First-principles data

We ran RPBE on Ba<sub>2</sub>EuSbO<sub>6</sub> (Fm-3m, cubic) and found that its unit-cell edge length a is 8.677 Å. Experiment gives it a = 8.489 Å (diffraction).

We ran revPBE+D3 on L12 LaPd3 (Pm-3m) and found that its heat of formation is -0.8 eV atom⁻¹.

When zinc blende AlP (F-43m, cubic) is calculated with r2SCAN0, the theoretical energy gap is 3.1 eV. When it is measured, the band gap is 2.43 eV (zincblende, 300 K, indirect).

We ran r2SCAN+D4 on perovskite BaZrS<sub>3</sub> and found that its unit-cell edge length a is 7.110 Å, its b-axis length is 10.001 Å and its c-axis lattice parameter is 7.019 Å. When it is measured, a = 7.061, b = 9.977, c = 7.014 Å (powder XRD, on the paper's own axes).

We ran AM05 on SrCu2O2 (I41/amd) and found that its V/N is 14 A^3/atom.

We ran rev-vdW-DF2 on AgIO3 (Pca21) and found that its heat of formation is -0.4 eV atom⁻¹. In the lab, it shows a formation enthalpy of -171 kJ/mol (at 298 K, from a thermochemical table).

We ran PBE0 on wurtzite GaN and found that its heat of formation is -0.6 eV atom⁻¹. Experimentally, it has a formation enthalpy of -130 kJ/mol (a quantity whose measured values have been debated).

When rock-salt BaO (Fm-3m) is calculated with HSE06+D3, the isotropic shear modulus is 40.3 GPa, the effective isotropic Young modulus Y is 104 GPa, the polycrystalline Poisson's ratio ν is 0.291, the stiffness matrix element C11 is 148 GPa, the stiffness matrix element C12 is 50.6 GPa and the stiffness matrix element C13 is 50.6 GPa. In the lab, it shows a shear modulus of 36.7 GPa (rock salt, 280 K, adiabatic, Hill average of single-crystal constants, ultrasonic pulse), a Poisson's ratio of 0.297 (isotropic average of measured elastic constants), a C11 of 126 GPa and a C12 of 48.1 GPa (single crystal, 293 K, ultrasonic).

When CdI2-type PdTe<sub>2</sub> is calculated with optB86b-vdW, the heat of formation is -0.3 eV atom⁻¹. When it is measured, the formation enthalpy is -75.75 kJ/mol (298.15 K, solution calorimetry).

When full-Heusler Co<sub>2</sub>MnSi is calculated with revTPSS, the V/N is 11 A^3/atom. In the lab, it shows a volume of 11.09 Å³/atom (diffraction).

When Nb<sub>2</sub>CAs MAX phase (P6<sub>3</sub>/mmc, hexagonal) is calculated with PBE0, the isotropic shear modulus is 152 GPa, the effective isotropic Young modulus Y is 374 GPa, the polycrystalline Poisson's ratio ν is 0.231, the stiffness matrix element C11 is 393 GPa, the stiffness matrix element C12 is 116 GPa and the stiffness matrix element C13 is 165 GPa.

When tetragonal KHF<sub>2</sub> is calculated with PBE0 (remark: the highest of several in any direction), the LO(Γ) frequency is 1697 cm-1.

We ran HSE06+D3 on Sc<sub>3</sub>CrO<sub>6</sub> (R-3, rhombohedral) (remark: the highest of several in any direction) and found that its LO(Γ) frequency is 770 cm-1.

We ran rev-vdW-DF2 on Ni3V2O8 (Cmce) and found that its heat of formation is -1.7 eV atom⁻¹.

We ran MS2 on Mn<sub>2</sub>Al<sub>3</sub>Si<sub>3</sub>O<sub>11</sub>(OH)<sub>3</sub> (P2<sub>1</sub>/m, monoclinic) and found that its stiffness matrix element C33 is 281 GPa, its stiffness matrix element C44 is 62.4 GPa and its stiffness matrix element C66 is 89.3 GPa.

We ran HSE06+D3 on trigonal Te and found that its V/N is 32 A^3/atom. Experimentally, Te (P3121) has a volume of 34.00 Å³/atom (diffraction).

When lawrencite (FeCl<sub>2</sub>) (R-3m, rhombohedral) is calculated with PET-OMATPES (a learned potential that was trained on r2SCAN), at its own relaxed structure and not DFT's, the V/N is 22 A^3/atom. In the lab, FeCl2 (R-3m) shows a volume of 21.91 Å³/atom (diffraction).

When Ba<sub>4</sub>Ga<sub>4</sub>SnSe<sub>12</sub> (P-42<sub>1</sub>c, tetragonal) (r2SCAN+rVV10 optimized structure) is calculated with HSE06 with spin-orbit coupling, the theoretical E<sub>g</sub>^dir is 2.29 eV. When Ba4Ga4SnSe12 (P-421c) is measured, the band gap is 2.16 eV (tetragonal).

When Fe<sub>2</sub>B<sub>2</sub>O<sub>5</sub> (P-1, triclinic) (at the r2SCAN+U geometry) is calculated with LAK, the theoretical energy gap is 0.9 eV. In the lab, it shows a band gap of 3.6 eV (absorption edge from diffuse reflectance).

When pyrophanite (MnTiO3) (R-3) (on the r2SCAN+U structure) is calculated with G₀W₀@HSE06, the theoretical E<sub>g</sub>^dir is 4.24 eV.

When EuF2 (Fm-3m) is calculated with r2SCAN0, the heat of formation is -4.2 eV atom⁻¹. Measurements on it find a formation enthalpy of -1188 kJ/mol (298 K, Knudsen effusion with gas dissociation energy).

We ran LDA on YbP (Fm-3m) and found that its heat of formation is -1.3 eV atom⁻¹.

We ran SCAN on rutile-type CrO<sub>2</sub> and found that its V/N is 9 A^3/atom. As measured, it has a volume of 9.50 Å³/atom (diffraction).

When B19 TiPt (Pmma, orthorhombic) is calculated with revPBE, the net magnetic moment μ is 0.0 μB per atom.